Calculated properties

SevenNet-0 (machine-learned potential) predicts that ilmenite-type zinc metasilicate has an atomic volume of 9.4 A^3/atom. When ZnSiO3 (C2/c) is measured, the volume is 11.05 Å³/atom (diffraction).
GGA-PBE gives HgTe (P63/mmc) (remark: doubtful) an electronic DOS in a window of about ±0.2 eV centered on the Fermi energy of 0.370 states/eV per atom.
GGA-PBEsol predicts that D03 Fe3Ga (spin-unpolarized) has an atomic volume of 10.8 A^3/atom. In the lab, Fe3Ga (Pm-3m) shows a volume of 12.45 Å³/atom (diffraction).
RPBE+D3 predicts that BeCdZnTe3 (P3m1) (remark: doubtful: it includes the strain energy of another functional's geometry) has an E_f of -0.31 eV atom⁻¹.
PET-MAD-S 1.6 (machine-learned potential) predicts that In4AlBPAs5 (Cm) has an atomic volume of 24.1 A^3/atom.
GGA-PBEsol predicts that inverse spinel magnesium gallate (Imma) (uniaxially strained by +1.5% along [001]) has an energy relative to the unstrained structure of 1.182 meV atom⁻¹ and a uniaxial tensile stress (negative in compression) of 2.663 GPa.
GGA-PBE predicts that BaSrNb2O6 (P4/mmm) has an atomic volume of 13.7 A^3/atom.
r²SCAN gives In2AlAs3 (Imm2) a density of 5.043 g/cm³, a mean nearest-neighbour distance of 2.517 Å, an a of 4.211 Å, a lattice parameter b of 12.63 Å, a c-axis lattice parameter of 5.959 Å and an As-site bond length averaged over the 4 nearest neighbours of 2.582 Å.
PET-OMat-S (machine-learned potential) gives Ge3Si2C3 (P3m1) an atomic volume of 13.8 A^3/atom.
r²SCAN predicts that RbKCa2F6 (Fm-3m) (+3% uniaxial strain along [001], other dimensions held) has a me* of 0.54 m_e.
GFN1-xTB (tight binding) predicts that ZrTi3O8 (C222) (-1% uniaxial strain along [001]) (remark: doubtful) has a me* of 1.24 m_e.
GGA-PBEsol predicts that a sheet of Ru3Se4 (on the lattice of Mo3Se4) has a calculated Eg of 0.00 eV.
r²SCAN gives Ga3AlIn2N6 (P31m) an atomic volume of 12.5 A^3/atom.
GGA-PBE predicts that BaSr2Ti3O9 (Cmmm) has a calculated Eg of 1.87 eV.
optB88-vdW predicts that magnesia (P4/mmm) has a calculated Eg of 1.69 eV. Measurements on MgO (Fm-3m) find a band gap of 7.8 eV (direct).
r²SCAN gives wurtzite indium bismuthide an atomic volume of 38.6 A^3/atom. In the lab, InBi (P4/nmm) shows a volume of 29.88 Å³/atom (diffraction).
PET-MAD-S 1.6 (machine-learned potential) predicts that WMoO6 (P4/nmm) (-0.5% biaxial strain in the (110) plane) has an atomic volume of 14.0 A^3/atom.
GGA-PBE gives AlIn2GaO6 (R3) (-1.5% (0001) biaxial strain) an energy relative to the unstrained structure of 6.123 meV atom⁻¹ and an average of the two in-plane principal stresses (tension taken as positive) of -5.901 GPa.
r²SCAN predicts that Pa3Sb4 (I-43d) (uniaxially strained by -0.5% along [110]) has a density of 10.27 g/cm³, a mean nearest-neighbour distance of 3.116 Å, a shortest Sb–X distance (X in the first shell) of 3.113 Å, a distance from antimony to the furthest atom in its first coordination sphere of 3.449 Å and an average Poisson strain of 0.150 %.
GGA-PBEsol predicts that LaB2 (I4/mmm) has an atomic volume of 18.1 A^3/atom.
PET-OMAD-S (machine-learned potential) predicts that SrNi2Ge2 (I4/mmm) has an atomic volume of 17.3 A^3/atom.
PBE0 gives GeSi3 (P3m1) (under biaxial strain of +2.4% in the (0001) plane, other dimensions fixed) (remark: doubtful: the step to a band edge, which was taken from another method's bands, may not hold here) a calculated direct gap Eg,dir of 1.664 eV.
MACE-MPA-0+D3(BJ) (machine-learned potential) predicts that Li8HfO6 (R-3) has an atomic volume of 8.7 A^3/atom.
PBE+D3(BJ) predicts that MoW3S8 (Imm2) (-1.6% biaxial strain in the (001) plane) (remark: doubtful) has a me* of 0.50 m_e.
DFT-LDA predicts that Mg2SSe (P-4m2) has an atomic volume of 24.1 A^3/atom.
GGA-PBEsol predicts that In7AlAs6Sb2 (Pm) has an E_f of -0.16 eV atom⁻¹.
PET-OMat-S (machine-learned potential) gives SnSi5C4Ge2 (Pmm2) a compression modulus of 130 GPa.
WC gives NbCrN2 (P-6m2) an electronic DOS in a window of about ±0.2 eV centered on the Fermi energy of 0.682 states/eV per atom, a ⟨vF⟩ of 2.258 10⁵ m/s, a spin polarisation in the vicinity of the Fermi level of 44.86 % and a largest local magnetic moment (spin contribution) of 0.599 μB.
GGA-PBEsol predicts that InBAs2 (R3m) has a density of 5.602 g/cm³, a mean nearest-neighbour distance of 2.224 Å, an a of 3.798 Å, a c-axis lattice parameter of 19.61 Å and an average first-shell bond length around the As site of 2.219 Å.
WC gives Sc5Al2N7 (R-3m) (remark: doubtful: the gap is so narrow that the bands may be inverted) a hole conductivity effective mass (directional harmonic mean) of 0.420 m_e.
MACE-MPA-0 (machine-learned potential) gives In2AsSb (R3m) (uniaxially strained by -1% along [1-100]) an atomic volume of 32.8 A^3/atom.
SevenNet-l3i5 (machine-learned potential) gives In3GaO6 (R32) (R32 ordering, 38% unlike pairs) an atomic volume of 12.4 A^3/atom.